Formula & Space group & Case & Functional & Remark & Result & experimental value \\
\hline
Mg2C3 & C2/m & (010) surface, 7.0 Å film & HSE03 & - & calculated smallest direct gap 2.298 eV & - \\
tetragonal CaNiRuGe$_2$ & I$\bar{4}$m2, No. 119 & (100) slab, t$_{film}$ = 8.0 Å & optB86b-vdW & - & density of states within about 0.2 eV of the Fermi level 0.518 states/eV per atom & - \\
monoclinic Ta$_2$WTe$_3$S$_3$ & Cm, No. 8 & - & r2SCAN+D3(BJ) & - & mean distance from Te to its 3 nearest neighbours 2.797 Å; mean distance from S to its 3 nearest neighbours 2.458 Å & - \\
tetragonal ZrNi$_2$Si$_2$ & I4/mmm, No. 139 & Al on the Ni site, 1 of 10 replaced & r²SCAN & - & substitution energy 0.85 eV & - \\
orthorhombic Rh$_3$Pb & Fmmm, No. 69 & - & PBEsol+DMFT & - & largest lasting moment of a d shell in the paramagnet 0.254 μB; largest instantaneous moment of a d shell 1.265 μB; mass enhancement of the quasiparticles 1.283 & - \\
tetragonal TaNbCo$_3$Al$_3$ & P4mm, No. 99 & Ru on the Co site (next to 4 Al, 4 Co and 4 Ta), 1 of 12 replaced & r²SCAN & - & lattice constant a 3.884 Å; lattice constant c 7.501 Å; mean distance from the doped site to its 12 nearest neighbours 2.737 Å; change in volume per atom 0.477 % & - \\
tetragonal ordered Nb$_2$W$_{0.5}$Mo$_{2.5}$ & P4/mmm, No. 123 & - & vdW-DF3-opt2 & - & calculated band gap 0.00 eV & - \\
CrPd$_4$ & - & thin (001)-oriented layer, thickness ≈ 8 Å, V substituted for the outermost Cr & r²SCAN & - & density of states within about 0.2 eV of the Fermi level 0.753 states/eV per atom; spin polarisation near the Fermi level 42.74 %; largest spin moment on one atom 3.559 μB & - \\
chalcopyrite CdSiAs2 & I-42d & Mo substituting for Cd, 1 in 8 & HSE06 & - & calculated gap between filled and empty levels 1.007 eV & - \\
Sc2Ir3Rh3B4 & P2/m & - & PBEsol & - & density of states within about 0.4 eV of the Fermi level 0.422 states/eV per atom & - \\
cubic barium zirconate & Pm$\bar{3}$m, No. 221 & - & r²SCAN & - & volume 14.9 Å³ per atom & volume 14.73 Å³/atom (diffraction) \\
orthorhombic YSc$_2$N$_3$ & Pmmn, No. 59 & (100) slab, t$_{film}$ = 6.5 Å & BEEF-vdW & - & ionization potential 3.43 eV & - \\
tetragonal RhPtNi$_2$ & I$\bar{4}$m2, No. 119 & (100) slab, t$_{film}$ = 3.6 Å & r²SCAN & doubtful & spin polarisation near the Fermi level -56.21 % & - \\
hexagonal ordered W$_{0.25}$Mo$_{0.75}$Ru & P$\bar{6}$m2, No. 187 & (11$\bar{2}$0) slab, t$_{film}$ = 5.5 Å & PBEsol & - & work function 4.46 eV & - \\
GaAl6P2As5 & R3m & neutral As vacancy (site 3 of 5), 42-atom cell & r²SCAN & - & mean outward shift of the defect site's first shell of neighbours -0.251 Å; largest shift of a host atom 0.503 Å & - \\
monoclinic ordered W$_{0.4}$Mo$_{0.6}$S$_{0.8}$Se$_{1.2}$ & Cm, No. 8 & freestanding sheet, thickness 1 layer & HSE06+D3(BJ) & - & calculated band gap 2.00 eV & - \\
tetragonal Y$_2$Pd$_2$In & P4/mbm, No. 127 & (100) slab, t$_{film}$ = 11.5 Å & optB86b-vdW & - & calculated band gap 0.00 eV & - \\
tetragonal Zr$_2$TiAu & P4/mmm, No. 123 & (110) slab, t$_{film}$ = 8.8 Å & vdW-DF & - & calculated band gap 0.00 eV & - \\
orthorhombic NaH$_3$O$_2$ & Pbca, No. 61 & freestanding sheet, thickness of 2 layers & optB88-vdW & - & mean electron mass 0.55 electron masses & - \\
tetragonal Ca$_2$RhIn$_8$ & P4/mmm, No. 123 & - & SOGGA & - & density of states within about 0.4 eV of the Fermi level 0.421 states/eV per atom & - \\
monoclinic TaW$_3$Si$_8$ & C2/m, No. 12 & - & rev-vdW-DF2 & doubtful: it includes the strain energy of another functional's geometry & energy of formation -0.25 eV per atom & - \\
CaNi2In2 & C2/m & (010) surface, 11.9 Å film & HSE12s & - & calculated band gap 0.00 eV & - \\
hexagonal MgCo$_6$SbAs$_3$ & P$\bar{6}$m2, No. 187 & neutral Mg-on-Co antisite (4-fold site), 33-atom supercell, referenced to the pure elements & MACE-MPA-0 (machine-learned potential) & - & defect formation energy 0.87 eV & - \\
monoclinic Nb$_5$Sn & C2/m, No. 12 & Sb on the Sn site, 1 of 4 replaced & PBEsol & - & substitution energy -0.13 eV & - \\
rhombohedral HfTi$_6$Sn$_4$ & R$\bar{3}$m, No. 166 & (10$\bar{1}$1) slab, t$_{film}$ = 4.8 Å & HISS & - & work function 4.05 eV & - \\
tetragonal NdZnAsO & P4/nmm, No. 129 & - & MACE-MPA-0 (machine-learned potential) & - & volume 18.3 Å³ per atom & - \\
tetragonal Pt$_5$SnSb & P4/mmm, No. 123 & Bi on the Sb site, 1 of 4 replaced & WC & - & density of states within about 0.4 eV of the Fermi level 0.415 states/eV per atom & - \\
monoclinic Au$_3$Ag$_2$In & P2/m, No. 10 & - & r²SCAN & - & density of states within about 0.4 eV of the Fermi level 0.280 states/eV per atom & - \\
trigonal ordered PtS$_{0.2}$Se$_{1.6}$Te$_{0.2}$ & P3m1, No. 156 & neutral missing Pt atom (site 5 of 5), 45-atom supercell, referenced to the pure elements & PET-MAD-S 1.6 (machine-learned potential) & doubtful: it includes the strain energy of another functional's geometry & defect formation energy 2.67 eV & - \\
monoclinic LuSeO$_3$F & P2$_1$/m, No. 11 & (010) slab, t$_{film}$ = 13.8 Å & HSE06 & - & ionization potential 7.61 eV & - \\
Pt9Pd2Au & P4/mmm & - & r²SCAN & - & density of states within about 0.4 eV of the Fermi level 1.404 states/eV per atom & - \\
CsCl-type VRu & - & Nb on the vanadium site, 1 of 16 replaced & AM05 & - & density of states within about 0.4 eV of the Fermi level 1.517 states/eV per atom & - \\